Computed values

AuFeTe2 (Cm), +1.5% uniaxial strain along [100] by PBEsol → cell volume per atom 27.0 Å3/atom
NaLaSn2O6 (P4/mmm, tetragonal) by SevenNet-0 (machine-learned potential) → cell volume per atom 13.6 Å3/atom
La2GaAl2As (Imm2), +2.4% biaxial strain in the (001) plane by PBEsol → cell volume per atom 23.8 Å3/atom
Ni6Ge2P (P-62m, hexagonal), +1% biaxial strain parallel to (0001) by PBEsol → cell volume per atom 11.4 Å3/atom
Hg2Mn4Se5Te (P3m1) by PBEsol → cell volume per atom 26.8 Å3/atom
LaAgZn (P-6m2, hexagonal), +1% [11-20] uniaxial strain by RPBE → cell volume per atom 25.0 Å3/atom
HfSiO4 (P21, monoclinic), -1% biaxial strain parallel to (001) by MACE-MPA-0 (machine-learned potential) → cell volume per atom 20.1 Å3/atom [lab value: unstrained HfSiO4 (I41/amd): volume = 10.73 Å³/atom (diffraction)]
TaW6 (C2/m, monoclinic), -3.6% biaxial strain parallel to (001) by CHGNet 0.3.0 (machine-learned potential) → cell volume per atom 16.2 Å3/atom